DFT results

## InGaAl4P2As4 (Cm), +1% biaxial strain in the (100) plane
DFT (r2SCAN) results
remark: without LO-TO splitting
highest optical phonon frequency at Γ: 423 cm⁻¹

## Sr2SiF8 (C2/m), +3% uniaxial strain along [001]
hybrid DFT (HSE06) results
remark: without LO-TO splitting
highest optical phonon frequency at Γ: 806 cm⁻¹

## Cs2SnCl2I2 (I4/mmm)
DFT (r2SCAN) results
remark: without LO-TO splitting
highest optical phonon frequency at Γ: 113 cm⁻¹

## ScAs3Se4Te2 (Cm)
MACE-MPA-0+D3(BJ) (machine-learned potential) results
remark: without LO-TO splitting
highest optical phonon frequency at Γ: 248 cm⁻¹

## L12 TiRh3, +1.5% uniaxial strain along [111]
PET-MAD-S 1.6 (machine-learned potential) results
remark: without LO-TO splitting
highest optical phonon frequency at Γ: 226 cm⁻¹

## CaAuAl4Ge2 (R-3m)
PET-OMat-S (machine-learned potential) results
remark: without LO-TO splitting
highest optical phonon frequency at Γ: 285 cm⁻¹

## ordered Mg1.5Zn0.5SnO4 (R-3m)
rigid-ion Morse (force field) results
remark: without LO-TO splitting
highest optical phonon frequency at Γ: 833 cm⁻¹

## PdAs2 (C2/c)
DFT (LDA) results
remark: without LO-TO splitting
highest optical phonon frequency at Γ: 278 cm⁻¹

## Ca2Ti2SnSiO10 (C2), +0.75% biaxial strain in the (010) plane
DFT (r2SCAN) results
remark: without LO-TO splitting
highest optical phonon frequency at Γ: 925 cm⁻¹

## CdZnAl4O8 (R3m)
DFT (PBEsol) results
remark: without LO-TO splitting
highest optical phonon frequency at Γ: 818 cm⁻¹

## ordered ZnS0.5Te0.5 (R3m), +3.6% shear strain between [0001] and [1-100]
DFT (r2SCAN) results
remark: without LO-TO splitting
highest optical phonon frequency at Γ: 326 cm⁻¹

## V6CoPd (Pm-3)
DFT (PBEsol) results
remark: without LO-TO splitting
highest optical phonon frequency at Γ: 313 cm⁻¹

## Sn5S2Se3 (R-3m)
DFT (r2SCAN) results
remark: without LO-TO splitting
highest optical phonon frequency at Γ: 218 cm⁻¹

## Ba3ZnO (Pm-3m)
DFT (PBEsol) results
remark: without LO-TO splitting
highest optical phonon frequency at Γ: 153 cm⁻¹

## chalcopyrite CdGeAs2, -1.5% uniaxial strain along [110]
DFT (PBEsol) results
remark: without LO-TO splitting
highest optical phonon frequency at Γ: 261 cm⁻¹
experiment: unstrained CdGeAs2 (I-42d): highest zone-centre phonon 273.7 cm⁻¹ (room-temperature micro-Raman)

## Ba2SrO3 (Immm), -1.5% uniaxial strain along [010]
DFT (r2SCAN) results
remark: without LO-TO splitting
highest optical phonon frequency at Γ: 322 cm⁻¹